In the lab, LiGaSe2 (Pna21) shows a volume of 22.98 Å³/atom (diffraction). At the r²SCAN+rVV10 level, orthorhombic LiGaSe₂ (#26) shows an atomic volume of 23 Å3/atom.
At the r2SCAN level, Ti7Sn3O20 (Cmmm) shows an atomic volume of 11 Å3/atom.
At the r²SCAN+rVV10 level, tetragonal Cd₁₄TiSe₁₆ (#111) shows an atomic volume of 28 Å3/atom.
At the r²SCAN+rVV10 level, hexagonal GaMo₃Te₃ (#176) shows an atomic volume of 24 Å3/atom.
As measured, Cs2Sn2O3 (Pnma) has a volume of 26.63 Å³/atom (diffraction). According to r2SCAN, Cs2Sn2O3 (I213) has an atomic volume of 26 Å3/atom.
According to r²SCAN+rVV10, orthorhombic K₃TaTe₄ (#62) has an atomic volume of 39 Å3/atom.
When Mn2As2O7 (C2/m) is measured, the volume is 12.57 Å³/atom (295 K, diffraction). According to r2SCAN, monoclinic Mn₂As₂O₇ (#5) has an atomic volume of 13 Å3/atom.
At the r²SCAN+rVV10 level, monoclinic KNa₃Ba₂O₄ (#11) shows an atomic volume of 18 Å3/atom.
At the r²SCAN+rVV10 level, rhombohedral Sn₂SeS₃ (#166) shows an atomic volume of 24 Å3/atom.
According to r²SCAN+rVV10, monoclinic Na₄CuSc₂In₃ZrS₁₂ (#10) has an atomic volume of 20 Å3/atom.
At the r2SCAN level, rhombohedral NaSc₄N₃ (#166) shows an atomic volume of 16 Å3/atom.
At the r²SCAN+rVV10 level, Rb2LaThO3N (Pbcm) shows an atomic volume of 20 Å3/atom.
According to r2SCAN, tetragonal NiPt₅ (#139) has an atomic volume of 15 Å3/atom.
Experiment gives NiSi (Pnma) a volume of 12.10 Å³/atom (diffraction). At the r2SCAN level, NiSi (Pmmn) shows an atomic volume of 11 Å3/atom.
At the r2SCAN level, KSrSiTe3 (P21/c) shows an atomic volume of 38 Å3/atom.
At the r2SCAN level, orthorhombic Ba₂ZnO₂Cl₂ (#64) shows an atomic volume of 21 Å3/atom.
According to r²SCANh, triclinic PbCu₁₆In₈B₇Se₃₁Cl (#1) has an atomic volume of 21 Å3/atom.
According to r2SCAN, orthorhombic Lu₃AlO₆ (#36) has an atomic volume of 12 Å3/atom.
According to r²SCAN+rVV10, hexagonal CsTbS₂ (#194) has an atomic volume of 29 Å3/atom.
According to r2SCAN, hexagonal Pt₆AlSn₅ (#189) has an atomic volume of 20 Å3/atom.
According to r2SCAN, Ca7H12F2 (C2/m) has an atomic volume of 13 Å3/atom.
According to r2SCAN, triclinic GdAg₇V₈O₈F₃₂ (#1) has an atomic volume of 13 Å3/atom.
According to r2SCAN, ScNi2B2C (I4/mmm) has an atomic volume of 10 Å3/atom.
At the HSE06 level, BaSrCaONF (Pnma) shows an atomic volume of 18 Å3/atom.